Calculated properties

[r²SCAN] Ga2Se2Te in I41md, -1% biaxial strain in the (100) plane: mean atomic volume = 28.7 A^3/atom; vs experiment: unstrained Ga2Se2Te (I41md): volume = 28.26 Å³/atom (diffraction)
[r²SCAN] AuIn2 in Pnma, No. 62, (100) biaxial strain, ε = +1.6%: mean atomic volume = 22.7 A^3/atom; vs experiment: unstrained AuIn2 (Fm-3m): volume = 22.91 Å³/atom (diffraction)
[r2SCAN+rVV10] HfZrSnTe6 in P3m1, No. 156, (11-20) biaxial strain, ε = +0.8%: mean atomic volume = 32.2 A^3/atom
[AM05] TaRuCoAl in Pmmm, No. 47: mean atomic volume = 13.6 A^3/atom
[PBEsol] Ca4N4ClF in C2, No. 5: mean atomic volume = 15.5 A^3/atom
[r²SCAN] Ti2MoCN2 in I4mm, No. 107, at a pressure of 8 GPa: mean atomic volume = 9.6 A^3/atom
[SCAN+rVV10] In2BiAs in P-4m2: mean atomic volume = 32.4 A^3/atom
[GFN1-xTB (tight binding)] Zr3Se2 in I4/mmm, No. 139, at a pressure of 1.5 GPa: mean atomic volume = 23.5 A^3/atom
[rVV10] C8H4N2 in P2_1/c, No. 14, at a pressure of 1 GPa: mean atomic volume = 10.3 A^3/atom; vs experiment: C8H4N2 (P21/c) at ambient pressure: volume = 11.77 Å³/atom (293 K, diffraction)
[PBEsol] Nb2W3 in R-3m, No. 166: mean atomic volume = 16.3 A^3/atom
[HSE06] Mg2Hg3Se4Te in Imm2, No. 44: mean atomic volume = 29.5 A^3/atom
[r²SCAN] Ti2Ge in I4/mcm, No. 140: mean atomic volume = 16.1 A^3/atom